Calculated properties

Q: What does HSE give for HfTiSb (P4/nmm)?
A: The formation energy is -0.6 eV per atom.

Q: What does rVV10 give for BiSbAlS4I (Cm) (remark: without LO-TO splitting)?
A: The highest zone-center phonon is 356 cm⁻¹.

Q: What does HSE06+D3(BJ) give for Bi2SeTe2 (C2/m, no. 12)?
A: The volume is 31 Å³ per atom.

Q: What does GGA-PBEsol give for Ir3Al5 (P2/m)?
A: The formation energy is -0.5 eV per atom.

Q: What does SevenNet-l3i5+D3(BJ) (machine-learned potential) give for Sb2Se2Te (R3m) (-2.4% uniaxial strain along [1-100])?
A: The energy relative to the unstrained cell is 1.821 meV/atom and the uniaxial stress, positive in tension is -0.859 GPa.

Q: What does HSE give for BaPbTi2O6 (Pmm2, no. 25)?
A: The calculated band gap is 3.5 eV.

Task: estimate the PET-MAD-S 1.6+D3(BJ) (machine-learned potential) result for MgV2O6 (C2/m) (+0.8% biaxial strain in the (001) plane).
Answer: energy relative to the unstrained cell 0.400 meV/atom and mean in-plane stress, positive in tension 0.678 GPa

Q: What does HSE give for TiTaPtAl5 (Pmm2, no. 25)?
A: The calculated band gap is 0.0 eV.

Q: What does HSE give for InGa5B2N8 (R3m, no. 160)?
A: The volume is 10 Å³ per atom.

Task: estimate the GGA-PBEsol result for Sr2ZrTiO6 (C2/m).
Answer: elastic Debye temperature 498.7 K

Task: estimate the GGA-PBEsol result for stishovite (SiO2) (P4_2/mnm, no. 136) (remark: without LO-TO splitting).
Answer: highest zone-center phonon 926 cm⁻¹
When it is measured, the highest zone-centre phonon is 966.2 cm⁻¹ (Raman).

Task: estimate the r2SCANh result for CdSrMgMoO6 (F-43m, no. 216).
Answer: calculated smallest direct gap 1.746 eV